We ran MACE-MPA-0+D3(BJ) (machine-learned potential) on rhombohedral Sc₄Al₃N₇ (scandium aluminum nitride) [R-3m] (+2% biaxial strain in the (0001) plane, other dimensions held) and found that its energy relative to the unstrained structure is 13.94 meV/atom and its mean in-plane stress (negative in compression) is 10.76 GPa.

When tetragonal PbCuO₂ (lead copper oxide) [P4/nmm] (-0.8% biaxial strain in the (001) plane) is calculated with DFT (LDA), the density of states within about 0.2 eV of the Fermi energy is 0.265 states/eV per atom, the energy relative to the unstrained structure is 1.553 meV/atom and the mean in-plane stress (negative in compression) is -2.249 GPa.

We ran DFT-PBE on wurtzite InAs and found that its minimum optical phonon frequency ω_min at the Γ point (imaginary modes negative) is 37.61 cm-1.

When HfZr2SiO8 [I-4] is calculated with DFT-PBE (remark: doubtful: it includes the strain energy of another functional's geometry), the formation energy per atom is -3.25 eV atom⁻¹.

When monoclinic TiHf₂TaO₈ (titanium hafnium tantalum oxide) [P2] is calculated with SCAN, the maximum spin magnetic moment on a single atom is 0.705 Bohr magnetons.

When HfMoN2 [P-6m2] is calculated with DFT (LDA), the density of states within about 0.2 eV of the Fermi energy is 0.284 states/eV per atom and the average Fermi velocity is 2.395 10⁵ m/s.

When tetragonal NaLaTi₂O₆ (sodium lanthanum titanium oxide) [P4/mmm] is calculated with DFT-PBE (remark: doubtful), the CBM effective mass is 0.64 m_0.

When hexagonal V₂SiN₂S₂ [P-6m2] (-0.8% biaxial strain in the (0001) plane) is calculated with MACE-MPA-0 (machine-learned potential), the volume per atom is 11.6 Å^3/atom.

We ran DFT-PBEsol on In3GaSbBi3 [Pmm2] (+0.5% uniaxial strain along [100]) and found that its energy relative to the unstrained structure is 0.119 meV/atom and its longitudinal stress in uniaxial tension (+) or compression (−) is 0.211 GPa.

When InTe [C2/m] (at 1.5 GPa) is calculated with LAK, the calculated Eg is 0.00 eV. In the lab, InTe (I4/mcm) at ambient pressure shows a band gap of 0.22 eV (polycrystal, optical absorption).

When LiPb [P-6m2] is calculated with LDA+SOC (remark: doubtful), the average Fermi velocity is 10.06 10⁵ m/s.

When tetragonal K₂HfMoS₆ (potassium hafnium molybdenum sulfide) [P4/mmm] (at 6 GPa) is calculated with DFT-PBE (remark: doubtful), the density of states within about 0.2 eV of the Fermi energy is 0.446 states/eV per atom.

When monoclinic NbTi₃O₈ (niobium titanium oxide) [C2/m] (+1.2% biaxial strain in the (001) plane) is calculated with DFT-PBE, the longest Nb–neighbour distance in the first coordination sphere is 2.024 Å and the out-of-plane strain normal to (001) is -1.449 %.

We ran HSE06@PBE on rhombohedral InAlO₃ (indium aluminum oxide) [R32] (+1.5% uniaxial strain along [0001]) and found that its calculated Eg is 4.15 eV.

We ran DFT-PBE on Al (at 3 GPa) and found that its density of states within about 0.2 eV of the Fermi energy is 0.377 states/eV per atom and its average Fermi velocity is 14.85 10⁵ m/s.

We ran DFT-PBEsol on rock-salt LaSe and found that its B0 is 78 GPa. Experimentally, it has a bulk modulus of 74 GPa.